[PBE] MgO₄SiZn (C2/m, no. 12), under uniaxial strain of -3% in the [010] direction: computed bandgap = 3.2 eV
[SCAN] Si₄TaTi₃ (Pmmm, no. 47) (remark: doubtful: it includes the strain energy of another functional's geometry): ΔEf = -0.4 eV/atom
[PBEsol] SrVAs2 (I4/mmm): Hill shear modulus = 39.64 GPa, Hill-averaged Young's modulus = 101.0 GPa, elastic stiffness coefficient c11 = 114.8 GPa, elastic stiffness coefficient c12 = 66.42 GPa, elastic stiffness coefficient c13 = 47.14 GPa, elastic stiffness coefficient c33 = 120.8 GPa
[PBE+U] Li3Mn2Ni5O12 (C2): volume per atom = 10 Å3/atom
[PBEsol] YGa2AlN4 (Pm), +0.8% biaxial strain in the (001) plane: volume per atom = 13 Å3/atom
[PET-OMAD-S (machine-learned potential)] ordered ReS₀.₅Se₀.₅Te (P3m1, no. 156) (remark: doubtful: it includes the strain energy of another functional's geometry): ΔEf = 0.0 eV/atom
[r2SCAN] O₁₂SeW₃ (Pmm2, no. 25) (remark: doubtful): hole conductivity effective mass (directional harmonic mean) = 1.614 m_0
[SevenNet-0+D3(BJ) (machine-learned potential)] ordered ZnSe₀.₇₅Te₀.₂₅ (P3m1, no. 156): volume per atom = 24 Å3/atom
[PBEsol] calcite CaCO3 (R-3c), at 2 GPa: change in cell volume = -2.429 %
[PBEsol] Cd₂MgS₅Sn₂ (Imm2, no. 44): mean density of states in a window of roughly ±0.2 eV centred on EF = 0.133 states/eV per atom
[PBEsol] cubic cesium antimonide (Fm3̄m, no. 225), under uniaxial strain of -1.2% in the [110] direction: volume per atom = 46 Å3/atom
[PBEsol] Mo₃NbTi₂ (Cmmm, no. 65), under biaxial strain of -1.2% in the (001) plane: volume per atom = 16 Å3/atom
[PBEsol] tin monosulfide (Pnma, no. 62) (remark: doubtful: the k-points may have missed a band edge, or a crossing of bands): computed bandgap = 0.6 eV [experiment: band gap 1.1 eV (orthorhombic, approximate)]
[PBEsol] ordered Rb₀.₄K₀.₆Cl (C2/m, no. 12): cell parameter a = 16.09 Å, unit-cell parameter b = 5.345 Å, c-axis length = 6.586 Å, ρ = 2.837 g cm⁻³, avg. NN distance rNN = 3.234 Å, lattice parameter β (conventional cell) = 105.8 deg
[SevenNet-l3i5 (machine-learned potential)] 2H-AuAlO2 (P63/mmc): volume per atom = 12 Å3/atom
[PBEsol] CGe₃Si₃Sn (Cm, no. 8), +2% [100] uniaxial strain, lateral dimensions fixed: computed bandgap = 0.0 eV
[PBE] TiVO4 (I-4m2), +3.6% biaxial strain in the (001) plane: computed bandgap = 0.0 eV
[r²SCAN+rVV10] Pt₃Se₄Te₂ (P3m1, no. 156), under biaxial strain of -2% in the (0001) plane: mean density of states in a window of roughly ±0.2 eV centred on EF = 0.282 states/eV per atom
[MACE-MPA-0 (machine-learned potential)] Al₄C₅HfZr (R3m, no. 160), under uniaxial strain of -0.75% in the [112̄0] direction: strain energy per atom = 0.639 meV/atom, σ (uniaxial, tension positive) = -2.284 GPa
[PBEsol] As₂Ga₃Sb (Imm2, no. 44), under biaxial strain of -1.5% in the (001) plane (remark: doubtful: the gap is so narrow that the bands may be crossed or inverted): computed bandgap = 0.1 eV
[GFN1-xTB (tight binding)] ordered Sn₀.₂Si₀.₈C (P3m1, no. 156): elastic stiffness coefficient c13 = 81.97 GPa, elastic stiffness coefficient c33 = 422.6 GPa, elastic stiffness coefficient c44 = 92.20 GPa
[PBEsol] Co₃LiO₆ (C2/m, no. 12), under biaxial strain of -2% in the (001) plane: largest on-site spin moment = 0.539 Bohr magnetons, strain energy per atom = 10.80 meV/atom, average in-plane stress (σxx + σyy)/2 (tensile > 0) = -8.695 GPa
[BLYP] cubic SrHfO3 (Pm-3m): volume per atom = 15 Å3/atom
[PBEsol] ordered Ga₀.₅Al₁.₅O₃ (R3̄, no. 148), under uniaxial strain of +1.5% in the [0001] direction: computed bandgap = 4.5 eV [experiment: Ga0.5Al1.5O3 (alloy, R-3c): band gap 7.88 eV (film, XPS energy-loss onset)]
[PBE+U] GdFe12C6 (R-3m): ΔEf = 0.0 eV/atom
[PET-MAD-S 1.6 (machine-learned potential)] Th3Al2 (P4/mbm): ΔEf = -0.3 eV/atom
[PBEsol] AuLiO₈Re₂ (I4̄, no. 82): ΔEf = -1.4 eV/atom
[LDA] Sr2ZrSnO6 (P4/mcc) (remark: doubtful: it includes the strain energy of another functional's geometry): energy relative to the I4/m ordering = 8.039 meV/atom
[r²SCAN+rVV10] Ge₂NiPtTi₂ (P4̄m2, no. 115): hole conductivity effective mass (directional harmonic mean) = 0.699 m_0
[LDA] NiAs-type chromium arsenide: volume per atom = 15 Å3/atom [experiment: CrAs (Pnma): volume 15.57 Å³/atom (diffraction)]
[PBE] AlO₆Pr₂Ti (R3̄, no. 148), under uniaxial strain of +1% in the [0001] direction: computed bandgap = 0.0 eV
[LDA] Al₃C₄Ti₃ (P3m1, no. 156) (remark: doubtful: it includes the strain energy of another functional's geometry): ΔEf = -0.3 eV/atom